Simulation summary

r2SCAN+SOC run on Zn₄LiAu₂ [#166] finished: electronic density of states near the Fermi level (within about 0.2 eV) = 0.275 states/eV per atom
r²SCAN run on Fe₂B [#12] finished: formation enthalpy = -0.2 eV/atom [measured: Fe2B (I4/mcm): formation enthalpy -66.9 kJ/mol (at 298 K)]
r²SCAN run on γ-TaNO, -2.4% biaxial strain parallel to (001) finished: static relative permittivity = 30
HISS run on GaPd [#221] finished: electronic density of states near the Fermi level (within about 0.2 eV) = 0.300 states/eV per atom, mean magnitude of the group velocity on the Fermi surface = 10.65 10⁵ m/s
HSE run on Cd4SSeTe2 [R-3m], at 1.5 GPa finished: average volume per atom = 24 Å3/atom
r2SCAN+SOC run on ZnPt₂Sc [#139], -2.25% axial strain in the [100] direction finished: average volume per atom = 16 Å3/atom
r²SCAN run on MoZnO₄ [#14], -1.5% biaxial strain parallel to (001) finished: longest Mo bond length in the first coordination shell = 1.762 Å, relative change in the (001) interplanar spacing = 1.573 %
AM05 run on Pt2AgGa [P4/mmm] finished: electronic density of states near the Fermi level (within about 0.2 eV) = 0.232 states/eV per atom, mean magnitude of the group velocity on the Fermi surface = 10.45 10⁵ m/s
GGA-PBEsol run on BiPb₄ [#164] finished: average volume per atom = 30 Å3/atom
r2SCAN+rVV10 run on ordered Cd₀.₈Hg₀.₂S₀.₄Se₀.₆ [#160] finished: electron effective mass = 0.07 m0
GGA-PBEsol run on Al₂AgPt₂Zr₃Mg [#38] (remark: without LO-TO splitting) finished: ω_max(Γ) = 316 1/cm
r²SCAN run on InMnAgS₃ [#1] finished: formation enthalpy = -0.8 eV/atom